ordered Na0.75Li0.25Se [Amm2, orthorhombic] by DFT-r2SCAN (remark: doubtful) -> average electron effective mass 0.61 m0
chlorine [Pbca, orthorhombic], pressurized to 2 GPa by HSE06+D3 -> longest Cl–neighbour distance in the first coordination sphere 1.967 angstrom, volume change -21.58 %
MnFe5GeGa [Amm2, orthorhombic], +1% uniaxial strain parallel to [010] by DFT-HSE06 (remark: doubtful) -> elastic strain energy 0.926 meV/atom, applied uniaxial stress (σ > 0 for tension) 1.935 GPa
Pb4SSe2Te [C2/m, monoclinic] by rev-vdW-DF2 (remark: doubtful) -> hole effective mass (harmonic mean over directions) 0.119 m0
Al4InNAs4 [R3m, rhombohedral] by DFT-r2SCAN -> volume 21.2 Å³ per atom
chalcopyrite copper gallium sulfide, +0.75% uniaxial strain parallel to [100] by DFT (LDA) -> hole effective mass (harmonic mean over directions) 0.390 m0; vs expt.: unstrained CuGaS2 (I-42d): hole mass 0.69 m_e (single crystal, Hall-effect analysis)
TiNi2Al [Fm-3m], -0.8% biaxial strain in the (001) plane by DFT-r2SCAN -> volume 12.4 Å³ per atom
BiLi2RbCs3As [P3m1, trigonal] by DFT-r2SCAN -> volume 41.1 Å³ per atom
ordered GaTe0.5Se0.5 [P-3m1, trigonal], P-3m1-type order, 17% pairs of dissimilar atoms by PBEsol+D3 (remark: doubtful: the gap is so narrow that the bands may be crossed or inverted) -> computed bandgap energy 0.08 eV; vs expt.: GaTe0.5Se0.5 (alloy, monoclinic, C2/m): band gap 1.8 eV (nanostructure, photoluminescence)
MnFeSe2 [P-4m2], -1.5% uniaxial strain along [001] by PBEsol+DMFT -> largest persistent d-electron local moment in the paramagnet 2.502 μ_B, largest instantaneous d-electron local moment 3.011 μ_B
Al4InSb2As3 [I-4m2, tetragonal] by DFT-r2SCAN -> crystal density 4.331 g/cm^3, average nearest-neighbor distance 2.542 angstrom, lattice parameter a 4.215 angstrom, c-axis lattice parameter 29.83 angstrom, ⟨d_NN⟩ (Sb site, 4-fold coordination) 2.638 angstrom
Cu2Ba3P4 [C2/m, monoclinic] by PET-OMat-S (machine-learned potential) (remark: without LO-TO splitting) -> highest phonon wavenumber at q = 0 (without LO–TO splitting) 355 cm-1
Ga4TeSeS2, isolated sheet, uniaxial strain of -0.75% parallel to the shortest primitive vector by DFT-PBEsol (remark: doubtful) -> conduction band minimum below the vacuum level 4.00 eV
PbSnPd5 [P4/mmm, tetragonal], -0.5% uniaxial strain parallel to [001] by DFT-r2SCAN -> strain averaged over the two transverse directions 0.203 %
InGaBi2 [I-42d], +3.6% biaxial strain in the (001) plane by DFT-r2SCAN -> volume 36.2 Å³ per atom
ZnPbMg2Te4 [Pm, monoclinic], +0.5% uniaxial strain parallel to [100] by GW (G₀W₀@PBEsol) -> computed bandgap energy 1.20 eV
AlNiCo [P3m1, trigonal] by PET-OMat-S (machine-learned potential) -> enthalpy of formation -0.03 eV per atom
Al5CoTi2 [P4/mmm, tetragonal], pressurized to 4.5 GPa by DFT-PBEsol -> computed bandgap energy 0.00 eV
Nb3TiS4Se4 [P3m1, trigonal] by PBEsol+DMFT -> largest persistent d-electron local moment in the paramagnet 0.281 μ_B, largest instantaneous d-electron local moment 1.703 μ_B, m*/m_band 1.185
TaTi3C3 [Cmcm, orthorhombic] by DFT-r2SCAN -> N(E) within ~0.4 eV of E_F 0.344 states/eV per atom
GaAlPt2Rh [Cmmm, orthorhombic], (100)-plane biaxial strain: +2.4% by DFT-r2SCAN -> lattice parameter a 2.871 angstrom, cell length b 17.22 angstrom, c-axis lattice parameter 6.069 angstrom, crystal density 13.06 g/cm^3, average nearest-neighbor distance 2.576 angstrom, shortest bond length from Al to its first coordination sphere 2.566 angstrom
CsKRbP [P63mc, hexagonal] by PBEsol+SOC -> N(E) within ~0.2 eV of E_F 0.506 states/eV per atom
Sn4CuLiZrHf [Pmm2, orthorhombic] by MACE-MPA-0 (machine-learned potential) (remark: without LO-TO splitting) -> highest phonon wavenumber at q = 0 (without LO–TO splitting) 434 cm-1
C8H6N2O2Se4 [P-1, triclinic], +1.6% (100) biaxial strain, out-of-plane dimension fixed by HSE06+D3(BJ) -> computed E_g^dir 1.424 eV, hole effective mass (harmonic mean over directions) 0.574 m0
ordered Ba0.25Ca0.75O [Cmmm, orthorhombic], pressurized to 1.5 GPa by DFT (LDA) -> volume 14.8 Å³ per atom
FeMoSrP2 [I-4m2, tetragonal], parallel spins by DFT-PBEsol -> lattice parameter a 3.862 angstrom, c-axis lattice parameter 11.96 angstrom, crystal density 5.611 g/cm^3, average nearest-neighbor distance 2.513 angstrom
CdLiLaAs2 [P3m1, trigonal], (0001)-plane biaxial strain: +0.75% by SCAN (remark: doubtful) -> average electron effective mass 0.57 m0
Ru8Ir [I4/mmm, tetragonal] by DFT (LDA) (remark: doubtful: it includes the strain energy of another functional's geometry) -> enthalpy of formation 0.09 eV per atom
carbon diselenide [P42/mnm, tetragonal], pressurized to 2 GPa by GLLB-SC (remark: doubtful) -> hole effective mass (harmonic mean over directions) 0.669 m0
Cu5Sn4 [I4/mmm] by PET-MAD-S 1.6 (machine-learned potential) -> enthalpy of formation 0.18 eV per atom
BiLaSrBaO6 [Cm, monoclinic] by SevenNet-0 (machine-learned potential) -> enthalpy of formation -2.41 eV per atom
NaUO4 [R-3m] by DFT-r2SCAN (remark: without LO-TO splitting) -> highest phonon wavenumber at q = 0 (without LO–TO splitting) 756 cm-1